Simulation summary

tetragonal CdYPd₅AsP (space group P4mm); PBEsol; formation energy per atom -0.73 eV atom⁻¹
Cu3Au-type Ni₃In, +4.5% [001]/[110] shear strain; r2SCAN+SOC; density of electronic states g(E) within roughly 0.2 eV on either side of the Fermi level 0.722 states/eV per atom; max. atomic spin moment m_s 0.337 μB; largest absolute orbital contribution to an atom's magnetic moment 0.026 μB
hexagonal YNi₃B₂ (space group P6/mmm), same cell size and shape as YRh₃B₂; SevenNet-0 (machine-learned potential); arithmetic mean of the Voigt and Reuss shear moduli 49.04 GPa; VRH-averaged elastic modulus E 125.7 GPa; c11 170.0 GPa; c12 55.78 GPa; c13 73.44 GPa; c33 123.5 GPa
tetragonal Rh₂Co₃ (space group I4/mmm); PBEsol; magnetic moment 1.01 μB/atom
monoclinic Y₂NiZn (space group P2₁/m); HSE06 (remark: doubtful: it includes the strain energy of another functional's geometry); formation energy per atom -0.37 eV atom⁻¹
tetragonal Ta₂Ti₂WRu₃ (space group P4mm); rMS-RPBEl; density of electronic states g(E) within roughly 0.2 eV on either side of the Fermi level 0.437 states/eV per atom
Mn3PtNi4 (space group I4/mmm); vdW-DF2 (remark: doubtful: it includes the strain energy of another functional's geometry); formation energy per atom 0.04 eV atom⁻¹
tetragonal copper niobium sulfide (space group I4̄2m); PBEsol; bulk modulus K 91 GPa
NaLiZnS2 (space group I-4m2); LDA; computed minimum vertical band gap 1.943 eV; vs experimental value: NaLiZnS2 (alloy, P-3m1): band gap 3.41 eV (UV-Vis transmission)
FeAlGe (space group I4mm); PBEsol; bulk modulus K 153 GPa
hexagonal Mg₂PtAl (space group P6₃/mmc); HSE06; c33 132.5 GPa; c44 58.40 GPa; Voigt-Reuss-Hill Poisson ratio ν_VRH 0.270; longitudinal wave velocity of the polycrystalline aggregate 5.108 km s⁻¹; polycrystalline transverse sound velocity 2.869 km s⁻¹; Debye characteristic temperature from elastic data 364.6 K
monoclinic La₂Pd₂Au₃ (space group C2/m), (010) biaxial strain, ε = +0.75%; r2SCAN; maximum distance from Au to its first-shell neighbors 3.301 Å; perpendicular strain ε_⊥ along the (010) normal -0.963 %
tetragonal LaIr₂Sn₂ (space group I4/mmm); r2SCAN; calculated density 11.44 g cm⁻³; mean nearest-neighbour (NN) spacing 2.776 Å; a-axis length 4.412 Å; c 11.35 Å; average distance from the Sn site to its 5 nearest neighbors 2.665 Å
hexagonal Pd₂AgCu₂In (space group P6̄m2), same cell size and shape as Ni₂AgCu₂In; optB88-vdW; density of electronic states g(E) within roughly 0.2 eV on either side of the Fermi level 0.310 states/eV per atom
monoclinic titanium disulfide (space group C2/m); GFN1-xTB (tight binding); bulk modulus K 66 GPa; vs experimental value: TiS2 (P-3m1): bulk modulus 45.9 GPa
Li2HgSiS2Se2 (space group Fmm2); r2SCAN; formation energy per atom -0.92 eV atom⁻¹
rhombohedral RuCu₃Al₃ (space group R3m); r2SCAN; calculated density 6.566 g cm⁻³; mean nearest-neighbour (NN) spacing 2.537 Å; a-axis length 2.750 Å; c 43.18 Å; average distance from the Ru site to its 12 nearest neighbors 2.664 Å
trigonal SnGeTe₃ (space group P3̄1m); r2SCAN+rVV10; bulk modulus K 27 GPa
NaCaInF6 (space group P3); MVS; computed bandgap energy 5.88 eV
rhombohedral Cd₆BeS₃Te₄ (space group R3m), under 4 GPa; HSE06; computed minimum vertical band gap 1.004 eV
monoclinic Co₃CuNi₄ (space group Cm), (001) biaxial strain, ε = -3%; HSE06; magnetic moment 1.13 μB/atom
Ga4AlSb5 (space group Cm); r2SCAN; average volume per atom 29.0 Å3/atom
triclinic C₁₂H₁₄N₄O₆Zn (space group P1̄), under 1 GPa; SG4; average electron effective mass 1.71 mₑ
orthorhombic MgHg₂SSe₂ (space group Cmc2₁); PBEsol; average electron effective mass 0.05 mₑ